Crystal & Space group & Case & Functional & Remark & Top optical phonon [cm-1] & expt. \\
\hline
Zr2ZnAl3 & R-3m & - & DFT (PBEsol) & without LO-TO splitting & 471 & - \\
Mg4TeSe3 & Pm-3m & -1% biaxial strain in the (111) plane & HSE06 hybrid DFT & without LO-TO splitting & 279 & - \\
Na₂YAsO₄ & P2/m, no. 10 & - & r2SCAN+D3(BJ) & without LO-TO splitting & 524 & - \\
Nb₅Fe & Cmmm, no. 65 & - & HISS & without LO-TO splitting & 261 & - \\
CsAgC₂ & P4/mmm, no. 123 & - & optB88-vdW & without LO-TO splitting & 1966 & CsAgC2 (P42/mmc): highest zone-centre phonon 1965 cm⁻¹ (powder, Raman) \\
Cd2AsBr & I-42d & - & HSE06 hybrid DFT & without LO-TO splitting & 246 & - \\
MgLaCu2 & Fm-3m & +3.6% biaxial strain in the (111) plane, other dimensions held & HSE12s & without LO-TO splitting & 195 & - \\
LiSrZnF₆ & P312, no. 149 & +1.5% biaxial strain in the (0001) plane, other dimensions held & DFT (PBEsol) & without LO-TO splitting & 439 & - \\
Sr₂HgO₂Cl₂ & C2/m, no. 12 & -0.5% biaxial strain in the (001) plane & DFT (PBEsol) & without LO-TO splitting & 606 & - \\
Fe₅Ru & Cmmm, no. 65 & - & r2SCAN meta-GGA & without LO-TO splitting & 301 & - \\
RePt₂ & Cmcm, no. 63 & - & r2SCAN meta-GGA & without LO-TO splitting & 190 & - \\
LuH₂Cl & R3̄m, no. 166 & - & optPBE-vdW & without LO-TO splitting & 1338 & - \\
CrCdAlF₆ & P312, no. 149 & on the lattice of CrCdInF6 & SevenNet-l3i5 (machine-learned potential) & without LO-TO splitting & 477 & - \\
InGa₃AsSb₃ & R3m, no. 160 & - & PET-OMAD-S (machine-learned potential) & without LO-TO splitting & 240 & - \\
4Hb-TaS2 & P63/mmc & -0.75% biaxial strain in the (11-20) plane & rVV10 & without LO-TO splitting & 379 & unstrained TaS2 (2H, P63/mmc): highest zone-centre phonon 400 cm⁻¹ (Raman spectroscopy) \\
CrRh₄ & I4/m, no. 87 & - & DFT (PBEsol) & without LO-TO splitting & 234 & - \\
Mo₂GaC & R3m, no. 160 & - & optPBE-vdW & without LO-TO splitting & 620 & - \\
CrRu₂Zn & Fm3̄m, no. 225 & at 10 GPa & r2SCAN meta-GGA & without LO-TO splitting & 262 & - \\
HfAuZn₂ & F4̄3m, no. 216 & - & DFT-LDA & without LO-TO splitting & 166 & - \\
Mg₂CdZnO₄ & P4̄m2, no. 115 & - & r2SCAN meta-GGA & without LO-TO splitting & 629 & - \\
Al₃AsSb₂ & P4̄m2, no. 115 & - & DFT (PBEsol) & without LO-TO splitting & 349 & - \\
SrPbCu₂As₂ & P3̄m1, no. 164 & - & DFT (PBEsol) & without LO-TO splitting & 211 & - \\
SrAlF₆ & Fm3̄m, no. 225 & - & r2SCAN meta-GGA & without LO-TO splitting & 593 & - \\
SrCaAg₂ & Fm3̄m, no. 225 & - & DFT-LDA & without LO-TO splitting & 170 & - \\